Mn₄N in Pm3̄m, +1.6% strain along the [111] axis, no transverse cell relaxation / DFT-HSE06 / calculated bandgap 0.00 eV
TiReS4 in P-3m1, at 3 GPa / rev-vdW-DF2 / calculated bandgap 0.00 eV
Hf₂CN in C2/m, under 4.5 GPa / LAK / calculated bandgap 0.00 eV
Sn₂CuNi₈Au in P3m1 / DFT-PBEsol / calculated bandgap 0.00 eV
Sc₂YAs₃ in I4/mmm, in the YSc₂Sb₃ lattice / DFT-HSE06 / calculated bandgap 0.00 eV
ZnLiKO₂ in C2/m / TASK / calculated bandgap 4.32 eV
GaIn₃Ca₂B₄O₁₄ in R3 / DFT-HSE06 / calculated bandgap 4.44 eV
In₄Rh₂IrBa in R3̄m, +3% isotropic strain within the (112̄0) plane / DFT-HSE06 / calculated bandgap 0.00 eV
GePbC in P3̄m1 / optB88-vdW / calculated bandgap 0.00 eV
CuSbF6 in R-3 / DFT-PBEsol / calculated bandgap 0.00 eV
Ti4Mn2Rh4Au2Al3Ga in Fmm2, -1.5% uniaxial strain along [010] / DFT-HSE06 / calculated bandgap 0.00 eV
C₁₂H₁₂Te₄ in C2/m, under 4.5 GPa / DFT (LDA) / calculated bandgap 0.29 eV
Li₄HF₃ in Pm3̄m, -0.75% uniaxial strain parallel to [111] / DFT-PBEsol / calculated bandgap 6.86 eV
Rb4Mg2SnSi in Amm2, on the lattice of Cs4Mg2SnSi / GW (G0W0 from r2SCAN) / calculated bandgap 0.39 eV
Ga₂Li₂O₃Te in C2 / DFT-PBEsol / calculated bandgap 1.88 eV
2H-WSSe / HSEsol / calculated bandgap 1.41 eV; vs experimental value: WSSe (P3m1): optical gap = 1.84 eV (film, 1 layer, photoluminescence band centre)